Simulation summary

GGA-PBEsol predicts that InGa₂P₂As (P3m1) (under 6 GPa) has a lowest optical phonon at the zone centre (negative if imaginary) of 36.61 cm⁻¹.

PET-OMat-S (machine-learned potential) gives ordered TiGe₀.₂₅Si₁.₇₅ (C2) ([001] axis strained by +2.4%, remaining dimensions unchanged) an energy relative to the unstrained cell of 8.626 meV/atom and a uniaxial stress, positive in tension of 7.588 GPa.

DFT-LDA gives Pb₅Ge₇ (C2) (remark: doubtful: it includes the strain energy of another functional's geometry) a formation energy of 0.21 eV per atom.

PET-OMat-S+D3(BJ) (machine-learned potential) predicts that In2S3 (R-3m) (-0.75% biaxial strain in the (0001) plane) has a lowest optical phonon at the zone centre (negative if imaginary) of -66.18 cm⁻¹.

PBE+D3(BJ) gives MoReS₂Te₂ (P3m1) ((0001) plane strained biaxially by -1.5%) a strain normal to the (0001) plane of 1.021 %.

PET-OMat-S+D3(BJ) (machine-learned potential) predicts that ordered Hg₀.₅Zn₀.₅S (P3m1) (uniaxial strain ∥ [11-20]: -1%) has an energy relative to the unstrained cell of 0.348 meV/atom and a uniaxial stress, positive in tension of -0.523 GPa.

GGA-PBEsol predicts that KBiTi₂O₆ (Amm2) (remark: doubtful: it includes the strain energy of another functional's geometry) has a formation energy of -2.50 eV per atom.

PET-OMAD-S (machine-learned potential) gives Te (Pm-3m) a bulk modulus of 50 GPa. Experiment gives Te (P3121) a bulk modulus of 23 GPa (298 K, isothermal).

GGA-PBEsol gives Pb₂RuSnO₆ (P4/mmm) a density of states within about 0.2 eV of the Fermi level of 0.357 states/eV per atom, a spin polarisation near the Fermi level of 10.79 % and a largest spin moment on one atom of 0.788 μB.

PBE+D3(BJ) gives CuSn3O4 (Pmm2) (at 4.5 GPa) a volume of 15.2 Å³ per atom.

GGA-PBE gives FeMnNi (Fmm2) (uniaxial strain ∥ [100]: +1%) a net magnetic moment of 0.00 μB per atom.

PET-MAD-S 1.6 (machine-learned potential) predicts that Pb₂NCl (R-3m) has a formation energy of -0.22 eV per atom.

PBE+D3(BJ) gives ordered HfS₀.₅Se₀.₅Te (P3m1) (in the unit cell of Mo₂SSeTe₂) a calculated band gap of 0.00 eV.

GGA-PBEsol predicts that CdMn4S5 (R-3m) has a lattice constant a of 3.551 Å, a lattice constant c of 44.28 Å, a density of 5.075 g/cm³, a mean distance to the nearest neighbour of 2.501 Å, a shortest distance from Mn to its first shell of neighbours of 2.463 Å and a longest distance from Mn to its first shell of neighbours of 2.496 Å.

GGA-PBE predicts that InGa₂Al₃N₆ (Cm) ([010], [100] shear strain component = +6.75%) has a mean electron effective mass of 0.21 electron masses.

SCAN gives ordered Ba₀.₅Sr₀.₅ZrTe₃ (P-6m2) a density of states within about 0.2 eV of the Fermi level of 0.368 states/eV per atom.

PBEsol+D3 predicts that NaNO₂ (Imm2) has a volume of 12.9 Å³ per atom. Experiment gives it a volume of 13.00 Å³/atom (30 K, diffraction).

GGA-PBE predicts that ordered Hf₀.₅Zr₀.₅ (R-3m) has a formation energy of 0.06 eV per atom.

DFT-LDA gives ZrTaSi2 (P4/mmm) a density of states within about 0.2 eV of the Fermi level of 0.536 states/eV per atom and a mean Fermi velocity of 4.411 10⁵ m/s.

HSE predicts that CaMnBiBr (Pmm2) (remark: not the ground state) has a largest spin moment on one atom of 4.569 μB.

MACE-MPA-0 (machine-learned potential) predicts that ordered Ga₀.₅Al₀.₅As₀.₅Sb₀.₅ (P3m1) has a volume of 26.5 Å³ per atom.

GGA-PBEsol gives W2O3Te3 (Cmmm) a density of states within about 0.2 eV of the Fermi level of 0.436 states/eV per atom.

r²SCAN gives Y₃Si₆N₁₁ (P4bm) (under 3 GPa) a mean electron effective mass of 1.93 electron masses.

SevenNet-0 (machine-learned potential) gives CoCuSn₂ (Pnnm) a volume of 18.2 Å³ per atom.